Simulation summary

We ran HSE06 on the (100) surface of NaH2AsO4·H2O in P21/m (ending in half a plane of Na over 2 O, from the bulk band edges) and found that its VBM depth below vacuum is 7.60 eV.

When the (100) surface plane of LaYS3 in #11 (S-terminated, with Y (out of YS), S (out of YS) and LaS beneath, from the bulk band edges) is calculated with r²SCAN, the VBM depth below vacuum is 5.48 eV.

We ran HSE06 on the (10-1) surface plane of AgBi3O6 in #10 (terminated by a half-occupied layer of Bi, with 2 O beneath, from the bulk band edges) and found that its VBM depth below vacuum is 6.03 eV.

We ran HSE06 on the (10-14) surface of NaInO2 in R-3m (ending in O over NaIn, from the bulk band edges) and found that its VBM depth below vacuum is 6.12 eV.

We ran r2SCAN+U on the (0001) surface plane of ZnMn3O7 in #148 (Zn-terminated, with 7 O beneath, from the bulk band edges) and found that its VBM depth below vacuum is 7.53 eV.

We ran HSE06 on the (10-10) surface plane of LaF3 in #194 (terminated by a half-occupied layer of F, with LaF2 beneath, from the bulk band edges) and found that its VBM depth below vacuum is 9.58 eV. When LaF3 (P-3c1) is measured, the ionisation energy is 11.7 eV (film, ultraviolet photoemission threshold).

When the (100) surface of Ba2Ge2Te5 in Pna21 (ending in 2 Te over Ba, from the bulk band edges) is calculated with HSE06, the VBM depth below vacuum is 4.60 eV.

When the (210) surface plane of Ba6ZrS8 in #225 (S-terminated, with Ba2ZrS2 beneath, from the bulk band edges) is calculated with r2SCAN+rVV10, the VBM depth below vacuum is 5.16 eV.

When the (31-1) surface plane of Ba2LaAg5S6 in #12 (S-terminated, with Ag beneath, from the bulk band edges) is calculated with r²SCAN, the VBM depth below vacuum is 4.76 eV.

When the (110) surface of MgBeSi2P4 in I-4 (ending in P over BeSi, from the bulk band edges) is calculated with HSE06, the VBM depth below vacuum is 6.32 eV.

We ran r2SCAN+rVV10 on the (110) surface of Cs2AgBiBr6 in Fm-3m (ending in half a plane of Br over Cs2AgBiBr2, from the bulk band edges) and found that its VBM depth below vacuum is 5.84 eV. In experiments on Cs2AgBiBr6 (cubic double perovskite (elpasolite), Fm-3m), the ionisation energy is 6.22 eV (film, ultraviolet photoelectron spectroscopy).

When the (10-14) surface plane of GeAs2Se4 in #166 (Se-terminated, with As beneath, from the bulk band edges) is calculated with HSE06, the VBM depth below vacuum is 5.09 eV.

We ran r2SCAN+rVV10 on the (11-20) surface of MgHgSe2 in P3m1 (ending in MgHgSe2 over MgHgSe2, from the bulk band edges) and found that its VBM depth below vacuum is 5.70 eV.

We ran HSE06 on the (101) surface plane of K2CuCl4·2H2O in #136 (H-terminated, with Cl beneath, from the bulk band edges) and found that its VBM depth below vacuum is 6.61 eV.

We ran HSE06 on the (111) surface plane of ordered Ba0.75Sr0.25S in #123 (BaS-terminated, with BaS and SrS beneath, from the bulk band edges) and found that its VBM depth below vacuum is 4.97 eV.

We ran HSE06 on the (10-1) surface of RbVO2(SeO4)·3H2O in P21 (ending in half a plane of Rb2O2 over H, from the bulk band edges) and found that its VBM depth below vacuum is 7.93 eV.

We ran HSE06 on the (110) surface plane of CaScO(AsO4) in #15 (O-terminated, with CaOAs beneath, from the bulk band edges) and found that its VBM depth below vacuum is 8.03 eV.

We ran HSE06 on the (0001) surface of CaAl2Si2-type BaMg2As2 in P-3m1 (ending in half a plane of Ba over As, from the bulk band edges) (remark: The ionisation energy lies outside the usual range, so it may be wrong) and found that its VBM depth below vacuum is 1.71 eV.

When the (10-12) surface plane of ordered Cd0.5Zn0.5Te in #156 (terminated by a half-occupied layer of Te, with Cd beneath, from the bulk band edges) is calculated with HSE06, the VBM depth below vacuum is 5.86 eV.

We ran r²SCAN on the (100) surface of LiAlSi in F-43m (ending in half a plane of Si over LiAl, from the bulk band edges) and found that its VBM depth below vacuum is 4.79 eV.

When the (01-12) surface plane of triple perovskite Ba3NiNb2O9 (terminated by a half-occupied layer of O, with Ba beneath, from the bulk band edges) is calculated with HSE06, the VBM depth below vacuum is 6.32 eV.

We ran HSE06 on the (110) surface plane of B2CS in #122 (B-terminated, with CS beneath, from the bulk band edges) and found that its VBM depth below vacuum is 5.71 eV.

When the (001) surface of GdBiO4 in P21/c (ending in O over GdO, from the bulk band edges) is calculated with HSE06, the VBM depth below vacuum is 7.25 eV.

When the (102) surface plane of LaAgOS in #129 (AgO-terminated, with S beneath, from the bulk band edges) is calculated with HSE06, the VBM depth below vacuum is 5.17 eV.